{"formula": "Tl2AlTeI3", "sg": "P21/c", "xc": "r2SCAN+rVV10", "volume [Å³/atom]": 39.3}
{"formula": "GaP–41% GaAs solid solution with 10^19.12 cm⁻³ Be doping, grown at 920 °C (anion share 0.55)", "xc": "VASP (PBEsol with hybrid band edges)", "log10 of the holes per cm³": 19.12, "acceptor level [eV]": 0.0314, "supersaturation [eV]": -0.275}
{"formula": "Na2BaMg(PO4)2", "sg": "P-3m1", "xc": "r2SCAN", "volume [Å³/atom]": 12.2, "experimental value": "Na2BaMg(PO4)2 (P-3): volume = 12.17 Å³/atom (diffraction)"}
{"formula": "LiRhF₄", "sg": "P2₁/c", "xc": "r2SCAN", "volume [Å³/atom]": 10.9}
{"formula": "CuSb₂Se₄", "sg": "P3m1", "xc": "PBE", "volume [Å³/atom]": 26.6}
{"formula": "NaVTeO6", "sg": "R3", "xc": "r2SCAN+U", "magnetic moment [μB/atom]": 0.00}
{"formula": "pyrochlore Lu2Ge2O7", "sg": "Fd-3m", "xc": "r2SCAN", "binding energy of a hydrogen-like donor [meV]": 17.36, "orbital radius of a hydrogen-like donor [Å]": 22.5, "static permittivity that screens a point charge": 18.4}
{"formula": "{Ca10Lu1Y1}[Al3Sc3Mg2](Si12)O48:Ce", "xc": "ΔSCF with PBEsol", "emission energy [eV]": 2.349}